Computed values

* NiAs-type titanium arsenide, +1.6% (0001) biaxial strain, out-of-plane dimension fixed: DFT-PBE DOS within ~0.2 eV of E_F 0.854 states/eV per atom, average Fermi velocity 2.780 10⁵ m/s, ΔE vs. the undeformed cell 6.631 meV per atom, average in-plane stress (σ_xx + σ_yy)/2 (tensile > 0) 3.515 GPa
* ordered PbS0.5Se0.5 [C2/m], ε_biax = +2% in the (001) plane: DFT-r2SCAN a-axis length 14.54 Å, cell parameter along the b axis 4.383 Å, lattice parameter c 7.312 Å, theoretical density 7.587 g/cc, average distance from each atom to its closest neighbor 3.031 Å, d_min(S–first shell) 3.010 Å
* Sr2RuFeO6 [P4/mmm]: PET-OMat-S (machine-learned potential) V/N 12.4 Å³ per atom
* C1 N1 Ta1 W1 [P3m1]: WC DOS within ~0.4 eV of E_F 0.286 states/eV per atom
* Al2PAs [R3m], on the lattice of Ga2PAs: DFT-PBE minimum optical phonon frequency ω_min at the Γ point (imaginary modes negative) 93.47 1/cm
* Al1 In1 O3 [R32], in the InGaO3 lattice: DFT-PBE (remark: doubtful) hole conductivity effective mass (directional harmonic mean) 2.138 mₑ
* arsenic triselenide [C2/m]: rVV10 V/N 25.1 Å³ per atom [expt.: volume = 23.13 Å³/atom (diffraction)]
* ordered PbHf0.5Ti0.5O3 [Pmm2]: DFT-PBE V/N 14.0 Å³ per atom
* Ni4GeSi [P-6m2], at 3 GPa: DFT-r2SCAN DOS within ~0.2 eV of E_F 0.568 states/eV per atom
* Cl2 Mo1 P2 Ta1 [P-6m2], under an applied pressure of 2 GPa: DFT (LDA) DOS within ~0.2 eV of E_F 0.641 states/eV per atom
* Co1 Fe3 Ni8 [Pmmm]: DFT-r2SCAN (remark: doubtful: it includes the strain energy of another functional's geometry) formation enthalpy -0.12 eV atom⁻¹
* ordered Sn0.5Ge0.5O2 [Pmn21]: vdW-DF-cx computed energy band gap 0.34 eV
* In7GaTe4Se4 [Pm]: r2SCAN+D3(BJ) d_min(Ga–first shell) 2.507 Å, longest Ga–neighbour distance in the first coordination sphere 2.637 Å
* LaTe2I2, sheet: SevenNet-l3i5+D3(BJ) (machine-learned potential) formation enthalpy -1.10 eV atom⁻¹
* C12 Li1 Mg1 [P6/mmm]: DFT-r2SCAN DOS within ~0.4 eV of E_F 0.145 states/eV per atom, shear modulus (VRH average) 124.4 GPa, modulus of elasticity (Hill average) 300.2 GPa, C11 933.5 GPa, C12 145.5 GPa, C13 5.72 GPa
* selenium dioxide [P43212]: DFT-PBE V/N 16.6 Å³ per atom [expt.: SeO2 (P42/mbc): volume = 14.65 Å³/atom (173 K, diffraction)]